crystal & space group & system & method & result & lab value \\
\hline
Rb$_5$Ca$_2$Y$_5$Se$_{12}$ & Pm & - & r2SCAN+rVV10 & density 4.44 g/cm³; energy above competing phases 28 meV/atom; cohesive energy 4.68 eV/atom; states at Fermi level 0.00 per eV per atom & - \\
Pb$_2$SeF$_2$ & P$\bar{3}$m1 & - & HSE06 & calculated least direct gap 2.51 eV & - \\
CsLiGe2 & Fd-3m & - & r²SCAN & calculated band gap 0.72 eV & - \\
Cs$_3$NaSn$_4$ & Cmcm & - & PBE & calculated least direct gap 1.02 eV & - \\
Ruddlesden–Popper La$_4$Co$_3$O$_{10}$ & I4/mmm & - & PBE & largest atomic moment 1.43 μB; magnetisation 0.00 T; size of the spin polarisation at Fermi level 0.0 %; lead of parallel spins over the best other order -1 meV per magnetic atom & - \\
Au2CrF7 & C2/m & - & r2SCAN linear response & magnon bandwidth by linear response 557 meV & - \\
Eu$_2$HF$_3$ & Pmn2$_1$ & - & r2SCAN+U, with Eu²⁺ and U = 5 eV & band gap with the 4f electrons by r2SCAN+U 3.27 eV & - \\
NaAlSiS$_4$ & I$\bar{4}$ & - & r²SCAN & calculated least direct gap 4.45 eV & - \\
Na2PdCl4 & P4/ncc & - & r²SCAN & density 2.85 g/cm³; energy above competing phases -2 meV/atom; cohesive energy 3.12 eV/atom & - \\
Ca2Ni6Cu & R-3m & - & PBE & volume 14.5 Å³/atom & - \\
(C$_3$H$_7$N)(C$_2$N$_2$S$_4$) & P1 & - & r2SCAN+D4 & formation energy 0.14 eV/atom & - \\
LaMn$_2$As$_2$ & I4/mmm & double counting: fixed, kelvin: 600 & PBEsol+DMFT at 600 K with a fixed double counting & magnetic ions' share of the states at the poorer edge of the gap by DMFT, taken as 0 if there is no gap or a wide band sets it 0.0 % & - \\
Lu$_2$SnTe$_4$ & Pnma & - & r2SCAN+rVV10 & calculated band gap 1.32 eV & - \\
Rb$_3$MoBr$_6$ & R$\bar{3}$c & - & HSE06 & calculated least direct gap 3.68 eV & - \\
RaAc$_2$O$_4$ & Fd$\bar{3}$m & - & HSE06 & calculated band gap 3.83 eV & - \\
Au$_2$Ga$_3$ & P6$_3$/mmc & - & r²SCAN & formation energy -0.22 eV/atom & - \\
Ba2Cu9S8 & Immm & no spin & r²SCAN & density 5.39 g/cm³; cohesive energy 3.99 eV/atom; states at Fermi level 0.31 per eV per atom & - \\
Bi$_3$Ni$_2$TaO$_9$ & P2$_1$2$_1$2$_1$ & - & r2SCAN+U & formation energy -1.75 eV/atom & - \\
K$_2$CoPdF$_6$ & I4/m & - & HSE06 & largest atomic moment 2.63 μB; magnetisation 0.00 T & - \\
CoNiBe2 & Fm-3m & compare: elements & BEEF-vdW & formation energy in BEEF-vdW -0.378 eV per atom; spread of the formation energy over BEEF-vdW's ensemble 0.042 eV per atom & - \\
CaMgSn & Pnma & - & r²SCAN & volume 26.9 Å³/atom & volume 26.68 Å³/atom (diffraction) \\
Mn$_2$CoH$_5$ & I4mm & - & r²SCAN & volume 7.4 Å³/atom & - \\
Li$_7$N$_2$Cl & R$\bar{3}$m & start: r²SCAN & GW (G0W0 from r2SCAN) & calculated band gap 3.02 eV & - \\
Mn$_4$O$_3$ & P$\bar{4}$2m & - & r²SCAN & volume 12.9 Å³/atom & - \\